Task: estimate the DFT (r2SCAN) result for Sc3InGa2N6 (Cm).
Answer: lattice parameter along the a axis 16.17 Å, lattice constant b 3.149 Å and unit-cell edge length c 5.466 Å

Q: What does DFT (PBEsol) give for a neutral Ta vacancy in ZrTa2C3 (P-3m1) (24-atom cell)?
A: The electronic density of states near the Fermi level (within about 0.4 eV) is 0.264 states/eV per atom.

Q: What does DFT (PBE) give for trigonal Nb2O3Se (P3m1) (with -3% equibiaxial strain parallel to (0001) in the ordered crystal's frame) (remark: doubtful)?
A: The electronic density of states near the Fermi level (within about 0.4 eV) is 0.764 states/eV per atom.

Q: What does PBE+D3(BJ) give for neutral antisite S on the Se sublattice (site 1 of 3) in trigonal ordered InSe0.75S0.25 (P3m1) (32-atom supercell, referenced to the pure elements)?
A: The ΔE_f is -0.25 eV.

Q: What does hybrid DFT (HSE06) give for the (11-20) surface of In2GaSbAs2 (P3m1) (8.8 Å film)?
A: The electron affinity χ is 3.80 eV.

Q: What does HSE06@PBE give for a free-standing 2D crystal of SnSeS (remark: doubtful)?
A: The IP is 6.83 eV.

In experiments on WS2 (R3m), the electron affinity is 3.62 eV (film, 1 layer, inverse photoemission with UPS).
Q: What does DFT-LDA give for a sheet of 2H-WS2 (P63/mmc) (5 layers)?
A: The electron affinity χ is 4.34 eV.

Task: estimate the PBE+D3(BJ) result for Se substituting for Te (site 2 of 6) in BiSb2Te3 (P3m1) (1 in 18).
Answer: ΔE_sub -0.11 eV

Q: What does DFT (PBE) give for the (100) face of monoclinic intermetallic CoFe (C2/m) (4.2 Å thick)?
A: The work function φ is 3.93 eV.

Q: What does DFT (PBEsol) give for a neutral Pt vacancy in cooperite (PtS) (32-atom supercell at -0.75% equibiaxial strain parallel to (001), S-rich growth conditions)?
A: The ΔE_f is 1.11 eV.

Task: estimate the DFT (PBEsol) result for a neutral Cl vacancy in matlockite-type BaFCl (P4/nmm) (24-atom supercell, referenced to the pure elements).
Answer: ΔE_f 4.54 eV

Q: What does optB88-vdW give for a free-standing 2D crystal of monoclinic SnPtS4 (tin platinum sulfide) (C2/m) (3-layer slab)?
A: The calculated band gap is 0.86 eV.

Q: What does DFT (PBE) give for the (11-20) surface of BaAlSiH (P3m1) (8.6 Å film) (remark: doubtful: it includes the strain energy of another functional's geometry)?
A: The surface formation energy is 0.77 J/m^2.

Task: estimate the DFT (r2SCAN) result for Sb incorporated on the Ge sublattice (site 2 of 3) in monoclinic ordered Ge0.375Si0.625 (Pm) (1 in every 12 substituted).
Answer: calculated widest band gap in the vicinity of the Fermi level 0.485 eV and calculated energy gap between occupied and unoccupied states 0.000 eV

Task: estimate the PBE+D3(BJ) result for a free-standing 2D crystal of hexagonal VSSe (P63mc) (1 layer thick).
Answer: formation enthalpy -0.74 eV/atom

Q: What does revPBE give for N incorporated on the O sublattice in stishovite (SiO2) (doped with 12.5% nitrogen and biaxially strained by +1% in the (001) plane)?
A: The cell spin magnetic moment is 1 μ_B and the largest on-site spin moment is 0.580 μ_B.

Q: What does DFT (PBEsol) give for monoclinic Na10In2Se7S (Pm)?
A: The average bond length from S to its 6 closest atoms is 2.809 Å and the average bond length from Se to its 6 closest atoms is 2.893 Å.

Task: estimate the rev-vdW-DF2 result for rhombohedral SnBiSbTe4 (R3m) (remark: doubtful: the gap is so narrow that the bands may be inverted).
Answer: conduction-band effective mass 0.10 m_e

Task: estimate the DFT (PBEsol) result for orthorhombic intermetallic Zn3Ag5 (Amm2) (remark: doubtful: the cell and its end members may not have kept one structure).
Answer: enthalpy of mixing ΔH_mix with respect to pure P63/mmc zinc and P63/mmc silver -50.26 meV/atom

Q: What does DFT (r2SCAN) give for tetragonal intermetallic Rh2LiAuPb8 (P422)?
A: The calculated band gap is 0.00 eV.

Task: estimate the MACE-MPA-0 (machine-learned potential) result for a neutral O vacancy (next to 1 Ge, 1 Si and 1 Sn) in Ge2SnSiO8 (Immm) (36-atom cell, from the pure elements).
Answer: ΔE_f 4.60 eV

Q: What does DFT (PBEsol) give for the (001) face of α-Sr2VO4 (12.8 Å thick)?
A: The electronic density of states near the Fermi level (within about 0.2 eV) is 0.373 states/eV per atom, the spin polarization near the Fermi level is 83.67 % and the largest on-site spin moment is 0.695 μ_B.

Task: estimate the DFT (PBE) result for Fe incorporated on the Zn sublattice (site 2 of 3) in trigonal MgCd2Zn3O6 (magnesium cadmium zinc oxide) (P3m1) (1 in every 9 substituted).
Answer: lattice parameter along the a axis 3.383 Å, unit-cell edge length c 16.79 Å, average bond length at the dopant site (4 nearest neighbors) 1.960 Å and relative change in mean atomic volume 0.323 %

Q: What does DFT (PBEsol) give for cubic ordered Ba0.25Sr0.75Te (Pm-3m)?
A: The average high-frequency dielectric constant is 6.295, the n_∞ (orientational average) is 2.509 and the signed birefringence (n_ε − n_ω) is 0.000.

Task: estimate the DFT (PBEsol) result for NiAs-type PtBi (P63/mmc).
Answer: electronic density of states near the Fermi level (within about 0.4 eV) 0.460 states/eV per atom

Q: What does revPBE give for monoclinic AgBiSeS (P2/m)?
A: The calculated band gap is 0.26 eV.

Q: What does r2SCAN+SOC give for cubic Al3BP4 (P-43m)?
A: The average volume per atom is 18.1 Å^3/atom.

Q: What does DFT (PBE) give for the (010) face of orthorhombic AlTaO4 (aluminum tantalum oxide) (Pbcn) (16.9 Å thick)?
A: The electron affinity χ is 3.71 eV.

Task: estimate the DFT (r2SCAN) result for Si substituting for Sb (site 4 of 4) in In5PSb4 (R3m) (1 in 12).
Answer: lattice parameter along the a axis 4.508 Å, unit-cell edge length c 55.67 Å, average bond length at the dopant site (4 nearest neighbors) 2.586 Å and relative change in mean atomic volume -1.824 %

Q: What does DFT (PBEsol) give for Ge incorporated on the P sublattice in orthorhombic In3PAs2 (Pmm2) (1 in every 4 substituted)?
A: The ΔE_sub is 1.19 eV.

Task: estimate the Stillinger-Weber (force field) result for Zn2Cd2S3Se (Amm2).
Answer: maximum zone-centre vibrational frequency of the computational cell 436.2 cm^-1 and energy relative to the composition-weighted average of Zn4S3Se and Cd4S3Se in their Amm2 forms 16.74 meV/atom

Task: estimate the PBE+D3(BJ) result for As incorporated on the Te sublattice (next to 1 Mo and 2 W) in orthorhombic W3MoSe4Te4 (Pmm2) (1 in every 8 substituted).
Answer: lattice parameter along the a axis 3.384 Å, lattice constant b 13.10 Å, unit-cell edge length c 5.848 Å, average bond length at the dopant site (3 nearest neighbors) 2.538 Å and relative change in mean atomic volume -2.221 %